DFT results

Calculations on Pd₈Ni₃Pt (P1, no. 1) (under uniaxial strain of +1.6% in the [100] direction) with DFT (r2SCAN) yield a density of states within about 0.4 eV of the Fermi energy of 0.951 states/eV per atom, a spin polarization near the Fermi level of -43.33 %, a max. atomic spin moment m_s of 1.209 Bohr magnetons, an E_strained − E_unstrained of 1.441 meV atom⁻¹ and a uniaxial tensile stress (negative in compression) of 1.947 GPa.

Calculations on In₂SbAs (P6̄m2, no. 187) (external pressure of 3 GPa) with r2SCAN-L yield a density of states within about 0.4 eV of the Fermi energy of 0.424 states/eV per atom.

Calculations on AuIn2 (Pnma) (+1.6% biaxial strain in the (100) plane, other dimensions held) with DFT (r2SCAN) yield a density of states within about 0.4 eV of the Fermi energy of 0.396 states/eV per atom, an E_strained − E_unstrained of 5.370 meV atom⁻¹ and a mean in-plane stress σ_∥ (positive = tensile) of 2.245 GPa.

With OFR2, we obtain for cementite-type Ni₃C a density of states within about 0.4 eV of the Fermi energy of 0.688 states/eV per atom.

With r2SCAN+SOC, we obtain for SrLaAgZn (Pm, no. 6) a density of states within about 0.4 eV of the Fermi energy of 0.884 states/eV per atom.

In the lab, NiFe (alloy, Fm-3m) shows an ordered moment of 2.6 μB (for Fe, neutron diffuse scattering). Calculations on L10 NiFe (P4/mmm) with DFT (LDA) (remark: not the ground state) yield a density of states within about 0.4 eV of the Fermi energy of 1.306 states/eV per atom and a max. atomic spin moment m_s of 2.236 Bohr magnetons.

With BEEF-vdW, we obtain for Li3VSe4 (Imm2) a density of states within about 0.4 eV of the Fermi energy of 0.207 states/eV per atom, a spin polarization near the Fermi level of -11.39 % and a max. atomic spin moment m_s of 0.609 Bohr magnetons.

With SG4, we obtain for Co₆LiZnGa₄ (I4/mmm, no. 139) (+1% (100) biaxial strain, out-of-plane dimension fixed) a density of states within about 0.4 eV of the Fermi energy of 0.931 states/eV per atom.

With AM05, we obtain for La3Ni2O6 (I4/mmm) (+2.4% biaxial strain in the (001) plane) a density of states within about 0.4 eV of the Fermi energy of 0.761 states/eV per atom.

With hybrid DFT (HSE06), we obtain for Nb₂NiAl₃ (P6₃/mmc, no. 194) (+2.4% (101̄0) biaxial strain, out-of-plane dimension fixed) a density of states within about 0.4 eV of the Fermi energy of 0.317 states/eV per atom.

With DFT (r2SCAN), we obtain for VSn₃S₇Se (P3m1, no. 156) a density of states within about 0.4 eV of the Fermi energy of 0.277 states/eV per atom, a spin polarization near the Fermi level of 76.23 % and a max. atomic spin moment m_s of 1.459 Bohr magnetons.

With DFT-PBEsol, we obtain for ZrNbAl6 (Amm2) a density of states within about 0.4 eV of the Fermi energy of 0.525 states/eV per atom.

With DFT-PBEsol, we obtain for Ti₃NbZn₈ (P3m1, no. 156) a density of states within about 0.4 eV of the Fermi energy of 0.794 states/eV per atom, a spin polarization near the Fermi level of -11.39 % and a max. atomic spin moment m_s of 0.887 Bohr magnetons.

With WC, we obtain for Ba₃Sr₃Pb₂SbGe₃ (C2, no. 5) (+2% (010) biaxial strain, out-of-plane dimension fixed) a density of states within about 0.4 eV of the Fermi energy of 0.524 states/eV per atom.

With HSEsol, we obtain for Pt₆Mn₅Fe (C2/m, no. 12) (remark: not the ground state) a density of states within about 0.4 eV of the Fermi energy of 0.311 states/eV per atom, a spin polarization near the Fermi level of -18.63 % and a max. atomic spin moment m_s of 4.236 Bohr magnetons.

With hybrid DFT (HSE06), we obtain for HfZr2PdNi3Sb4 (Pm) (on the lattice of HfZr2PdNi3As4) a density of states within about 0.4 eV of the Fermi energy of 0.256 states/eV per atom.